We ran DFT (r2SCAN) on Al₅AsNP₃ (R3m, rhombohedral) (remark: doubtful) and found that its unit-cell parameter c is 46.19 Å. We ran HSE06+D3(BJ) on ZrS2 (P63mc) and found that its theoretical band gap is 1.8 eV. Experimentally, ZrS2 (1T octahedral layered, P-3m1) has a band gap of 1.68 eV. We ran DFT (r2SCAN) on Au₃Se₄V (P4̄3m, cubic) and found that its hole conductivity effective mass (directional harmonic mean) is 0.399 m0. We ran Hartree-Fock on BiSb₃Se₄Te₂ (R3m, rhombohedral) and found that its theoretical band gap is 4.4 eV. When Ta2Hf3VC3 (P3m1) is calculated with BEEF-vdW, the E_f is -0.6 eV per atom. When Sc4Se3STe2 (C2) (+2% biaxial strain in the (010) plane, other dimensions held) is calculated with hybrid DFT (HSE06), the theoretical lowest direct bandgap is 1.937 eV, the energy difference ΔE with respect to the unstrained lattice is 9.077 meV atom⁻¹ and the average in-plane stress (tensile positive) is 2.621 GPa. We ran PET-OMAD-S (machine-learned potential) on Nb3Ir (Pm-3n) and found that its G_VRH is 85.28 GPa, its VRH-averaged elastic modulus E is 224.8 GPa, its elastic modulus C11 is 358.0 GPa, its elastic modulus C12 is 129.7 GPa, its elastic modulus C44 is 70.07 GPa and its maximum phonon frequency at Γ (simulation cell) is 275.7 cm-1. When Cu2MnSiSe4 (I-42m) is calculated with DFT-PBEsol (remark: without LO-TO splitting), the highest Γ-point phonon frequency is 390 cm-1. When AlB₃N₄ (P4̄m2, tetragonal) is calculated with DFT-PBEsol (remark: without LO-TO splitting), the highest Γ-point phonon frequency is 1159 cm-1. We ran r2SCAN+SOC on K₂PtSb₂ (Cmcm, orthorhombic) and found that its mean atomic volume is 33 Å^3/atom. When Ba2Ni2SnSbGe4 (Amm2) (on the lattice of Ba2Pt2SnSbGe4) is calculated with hybrid DFT (HSE06), the theoretical band gap is 0.0 eV. When K2MgHfTe4 (I-42m) is calculated with hybrid DFT (HSE06), the wavenumber of the lowest-lying optical phonon at the Brillouin zone centre (negative if imaginary) is 51.20 cm-1. When Al₂CuNiRu₂Ti₂ (P4̄m2, tetragonal) is calculated with MS-PBEl, the E_f is -0.6 eV per atom. We ran DFT-PBEsol on Cd3Zn2Se3Te2 (Cm) and found that its E_f is -0.5 eV per atom. When NaPZn (P6̄m2, hexagonal) is calculated with DFT-PBEsol, the elastic modulus C13 is 5.19 GPa, the elastic modulus C33 is 53.84 GPa, the elastic modulus C44 is 6.97 GPa and the νH is 0.285. We ran DFT-PBEsol on Ag₂CrO₂ (P3̄m1, trigonal) (remark: without LO-TO splitting) and found that its highest Γ-point phonon frequency is 558 cm-1. We ran DFT (r2SCAN) on ordered Sc₀.₅In₀.₅YN₂ (Cm, monoclinic) and found that its crystallographic density Dx is 6.091 g/cm³, its mean nearest-neighbour distance is 2.318 Å, its a is 11.11 Å, its unit-cell parameter b is 3.366 Å, its unit-cell parameter c is 5.818 Å and its conventional unit-cell parameter β is 99.36 deg. We ran MACE-MPA-0 (machine-learned potential) on LaNbS4 (I41/a) and found that its wavenumber of the lowest-lying optical phonon at the Brillouin zone centre (negative if imaginary) is 59.07 cm-1. We ran PET-OMAD-S (machine-learned potential) on ordered LiMg₀.₅Hg₀.₅Sb (P4̄m2, tetragonal) and found that its compression modulus is 38 GPa. We ran evGW@r2SCAN on In₂N₄ZnZr (I4̄, tetragonal) (lattice fixed to that of ZnSc₂ZrN₄) and found that its theoretical band gap is 2.7 eV. When AlBGa₂Sb₄ (P3m1, trigonal) (-2% equibiaxial strain in (0001)) is calculated with hybrid DFT (HSE06), the theoretical band gap is 0.0 eV. We ran DFT (r2SCAN) on Co₂NiPtRu₂ (P4/mmm, tetragonal) (remark: without LO-TO splitting) and found that its highest Γ-point phonon frequency is 248 cm-1. We ran SevenNet-0 (machine-learned potential) on ordered BaZn₀.₅Cd₀.₅ (Fm3̄m, cubic) and found that its mean atomic volume is 37 Å^3/atom. When Sr2RuRhGe2 (P-4m2) is calculated with PET-OMat-S (machine-learned potential) (remark: doubtful: it relaxed to a cell whose proportions differ from the given one's by over 8%), the wavenumber of the lowest-lying optical phonon at the Brillouin zone centre (negative if imaginary) is 89.37 cm-1.